DFT (r2SCAN) predicts that TiPt8 [I4/mmm] (-1% uniaxial strain along [001]) has a lattice constant a of 8.394 Å, a unit-cell parameter c of 3.876 Å, a mass per unit volume of 19.56 g/cm^3, an average nearest-neighbor distance of 2.733 Å, a min. Ti–1NN distance of 2.728 Å and a longest Ti bond length in the first coordination shell of 2.765 Å. Measurements on unstrained TiPt8 (I4/mmm) find a = 8.312, c = 3.897 Å (diffraction).

DFT (r2SCAN) predicts that SrCu3InSe4 [Ama2, No. 40] (with the lattice vectors of SrCu3InS4) has a calculated band-gap energy of 1.07 eV.